Computed values

crystal  space group  system  functional  remark  result  experiment
IrSbP  P2_1/c, monoclinic  -  rVV10  -  calculated smallest direct gap 0.959 eV  -
HgTlCl3  Pnma, orthorhombic  -  DFT (r2SCAN)  -  calculated smallest direct gap 2.964 eV  band gap = 2.74 eV (single crystal, 292 K, optical absorption edge)
(1 0 0) Al3GaBAs5 surface  Imm2, orthorhombic  7.7 Å film  hybrid DFT (HSE06)  -  calculated smallest direct gap 1.487 eV  -
(11-20) AgNa4I5 surface  R-3m, rhombohedral  8.9 Å film  HSE12  -  calculated smallest direct gap 4.071 eV  -
Ca2PbBr6  P-31m  -  HSE12  -  calculated smallest direct gap 4.938 eV  -
GeRhTe3  R-3, rhombohedral  2D slab, 3 layers  r²SCAN+D3(BJ)  -  calculated smallest direct gap 0.793 eV  -
(1 0 0) AlMg2NaS4 surface  I-42m, tetragonal  9.0 Å film  DFT (PBEsol)  -  calculated smallest direct gap 2.163 eV  -
N2S3Cl2  P21  sheet, 1 layer  HSE06+D3  -  calculated smallest direct gap 2.867 eV; hole mass (harmonic mean over directions) 1.486 m_e  -
RuP3  P-1, triclinic  -  DFT (PBEsol)  -  calculated smallest direct gap 1.202 eV  -
(0 1 0) BiNa2Rb surface  Pmmn, orthorhombic  10.8 Å film  HISS  -  calculated smallest direct gap 0.711 eV  -
(0 1 0) GaIn2P2As surface  Cm, monoclinic  6.1 Å film  hybrid DFT (HSE06)  -  calculated smallest direct gap 1.565 eV  -
Ga5In3Se4S4  Pm, monoclinic  -  PBEsol+D3  -  calculated smallest direct gap 0.926 eV  -
PbCs2Cl2At2  I4/mmm, tetragonal  -  DFT (LDA)  -  calculated smallest direct gap 2.051 eV  -
MoWSTe3  P2_1/m, monoclinic  -  DFT (LDA)  -  calculated smallest direct gap 0.872 eV  -
NbCuTe2  P21/m  (010) surface, 3.8 Å film  hybrid DFT (HSE06)  -  calculated smallest direct gap 0.972 eV  -
Ba2NH  P-3m1  (11-20) surface, 9.6 Å film  hybrid DFT (HSE06)  -  calculated smallest direct gap 1.183 eV  -
AuLaSrSTe2  Cmcm, orthorhombic  -  hybrid DFT (HSE06)  -  calculated smallest direct gap 1.457 eV  -
ZnCd4Se2Te3  R3m, rhombohedral  -  hybrid DFT (HSE06)  -  calculated smallest direct gap 1.147 eV  -
CdCu2GeS3Te  Cm, monoclinic  -  r²SCAN-L  -  calculated smallest direct gap 0.408 eV  -
(11-20) LaRbS2 surface  R-3m, rhombohedral  6.4 Å film  GW (G0W0 from r²SCAN)  -  calculated smallest direct gap 4.163 eV  -
ZnHfN2  R-3m  -  GLLB-SC  -  calculated smallest direct gap 3.400 eV  -
Zn5S2SeTe2  Cm, monoclinic  -  hybrid DFT (HSE06)  -  calculated smallest direct gap 1.948 eV  -
(1 0 0) Ga4InAs2Sb3 surface  I-4m2, tetragonal  8.5 Å film  hybrid DFT (HSE06)  -  calculated smallest direct gap 0.924 eV  -
HfTe2  R-3m, rhombohedral  2D slab, 2 layers  HSE12  doubtful  calculated smallest direct gap 1.327 eV  -